NaLa(SO₄)₂·H₂O (P3₁21) / r2SCAN / V/N 12.5 Å^3/atom [experiment: volume = 12.41 Å³/atom (296 K, diffraction)]
Cs₄RbK₃H₈ (R-3m) / r2SCAN+rVV10 / V/N 26.9 Å^3/atom
CaMoO₃ (C2/c) / r2SCAN+U / V/N 12.2 Å^3/atom [experiment: CaMoO3 (Pnma): volume = 11.84 Å³/atom (diffraction)]
V₁₁Pt (Immm) / r2SCAN / V/N 13.3 Å^3/atom
Ni₆AlB₂ (Immm) / r2SCAN / V/N 9.5 Å^3/atom
Sr₂Pd₄CuAs₃ (P-4m2) / r2SCAN / V/N 19.4 Å^3/atom
FeNi₂AuN (P4/mmm) / r2SCAN / V/N 11.3 Å^3/atom
Th2Zn17-type Sm₂Fe₁₅Al₂ / r2SCAN / V/N 14.2 Å^3/atom